DFT results

PBE predicts that a (11$\bar{2}$0)-oriented surface of Mo1 N2 Zr1 (P$\bar{6}$m2, #187) (9.0 Å film) has a work function of 3.71 eV.

WC predicts that a (001)-oriented surface of Ag1 Li2 Sn2 (I4$_1$/amd, #141) (5.0 Å film) has a work function of 3.32 eV.

LDA gives a (010)-oriented surface of Al2 Mg1 (Cmmm, #65) (12.6 Å film) a work function of 4.03 eV.

PBE predicts that a (100) film of AlSnN2Br (about 7 Å thick (on the ordered crystal's own axes), with I for the outermost Br) has a work function of 5.03 eV.

PBEsol gives the (100) surface of TiVO4 (Cmmm) (12.9 Å film) a work function of 5.73 eV.

PBEsol predicts that the (11-20) surface of ZnSiP2 (R3m) (5.7 Å film) has a work function of 5.49 eV.

r2SCAN gives Ti-site vanadium in a sheet of Se2 Ti1 (1 in 12) (remark: doubtful) a work function of 5.56 eV.

PBE predicts that a (110)-oriented surface of B8 Mn1 V1 (P2/m, #10) (9.8 Å film) (remark: doubtful) has a work function of 4.91 eV.

PBE predicts that a (110)-oriented surface of Ge1 Ni1 Pt1 Si1 (P4mm, #99) (7.0 Å film) has a work function of 4.76 eV.

PBEsol gives a (010)-oriented surface of B2 Fe1 Ni1 (Amm2, #38) (4.3 Å film) a work function of 4.83 eV.

PBEsol gives an isolated sheet of S2 Se4 Sn1 Ta1 Zr1 a work function of 5.51 eV.

PBEsol predicts that a (100)-oriented surface of alpha-ZrSi (Pnma, #62) (13.9 Å film) has a work function of 2.71 eV.

vdW-DF-C09 gives a (0001)-oriented surface of hcp Ir (P6$_3$/mmc, #194) (20.0 Å film) a work function of 5.32 eV. In experiments on Ir (fcc (A1), Fm-3m), the work function is 5.4 eV.

PBEsol predicts that the (11-20) surface of L11 NiCu (R-3m) (6.2 Å film) has a work function of 4.61 eV.

PBE+D3(BJ) gives an isolated sheet of Ta1 Te2 (R$\bar{3}$m, #166) (3 layers) a work function of 4.42 eV.

PBE gives a (11$\bar{2}$0)-oriented surface of Hf1 N2 Zr1 (P$\bar{6}$m2, #187) (6.3 Å film) a work function of 3.77 eV.

PBE gives a (0001)-oriented surface of C40 TaSi$_2$ (P6$_2$22, #180) (6.5 Å film) a work function of 4.35 eV. In experiments on TaSi2 (P6222), the work function is 4.71 eV (298 K).

r2SCAN gives a (0001)-oriented surface of Co1 Ni2 (P$\bar{3}$m1, #164) (18.0 Å film) a work function of 4.76 eV.

SCAN predicts that a (001)-oriented film of Mo1 Pt2 (about 12 Å thick, with Ag for the outermost Pt) has a work function of 4.70 eV.

r2SCAN predicts that the (110) surface of MoB (I41/amd) (5.5 Å film) has a work function of 4.71 eV.

PBEsol predicts that the (11-20) surface of Au2Ag (P-3m1) (4.3 Å film) has a work function of 4.93 eV.

LDA predicts that an isolated sheet of C1 Ge1 Pb1 Te1 (R3m, #160) (2 layers) (remark: doubtful) has a work function of 3.44 eV.

PBEsol gives a (110)-oriented surface of Ta (Im$\bar{3}$m, #229) (13.9 Å film) a work function of 4.85 eV. Experiment gives the (110) surface of Ta (Im-3m) a work function of 4.8 eV (bcc, (110) face).

PBE gives a (001)-oriented surface of Sb2 Sn2 Ti3 (C2/m, #12) (10.7 Å film) a work function of 4.29 eV.